{"compound": "chalcopyrite ZnSiAs2", "space_group": "I-42d", "system": "at 1.5 GPa", "measured": "ZnSiAs2 (I-42d) at ambient pressure: band gap = 1.7 eV", "method": "DD-RSH-CAM", "calculated electronic band gap [eV]": 1.67}
{"compound": "Ag2 Cu1 Rh1", "space_group": "P4mm, tetragonal", "method": "PBEsol", "calculated electronic band gap [eV]": 0.00}
{"compound": "Br1 S1 Tb1", "space_group": "P4/nmm, tetragonal", "method": "PBEsol", "remark": "doubtful: the gap is so narrow that the bands may be crossed or inverted", "calculated electronic band gap [eV]": 0.09}
{"compound": "GeBi2SeTe3", "space_group": "R3m", "method": "HSE06", "calculated electronic band gap [eV]": 0.28}
{"compound": "Ga1 Zr3", "space_group": "Pm-3n, cubic", "method": "HSE06", "calculated electronic band gap [eV]": 0.00}
{"compound": "Sc1 Y1 Zn2", "space_group": "Fm-3m, cubic", "method": "HSE06", "calculated electronic band gap [eV]": 0.00}
{"compound": "BeHgZnS3", "space_group": "Imm2", "method": "LDA", "calculated electronic band gap [eV]": 1.30}
{"compound": "As1 Hf1 Rh1", "space_group": "F-43m, cubic", "system": "constrained to the TiRhAs lattice", "method": "mBEEF", "calculated electronic band gap [eV]": 1.24}
{"compound": "Mg2HgZn2S5", "space_group": "R3m", "method": "r²SCAN+D3(BJ)", "calculated electronic band gap [eV]": 1.61}
{"compound": "Mg2Nb2S7", "space_group": "C2/m", "method": "WC", "calculated electronic band gap [eV]": 0.35}
{"compound": "Ni2 Pd1 Pt1 V2", "space_group": "Pmm2, orthorhombic", "system": "under biaxial strain of -1% in the (100) plane", "method": "r²SCAN+SOC", "calculated electronic band gap [eV]": 0.00}
{"compound": "Ag1 Au2 Rb1 Se2", "space_group": "C2/m, monoclinic", "system": "constrained to the CsAgAu2Se2 lattice", "method": "HISS", "calculated electronic band gap [eV]": 2.51}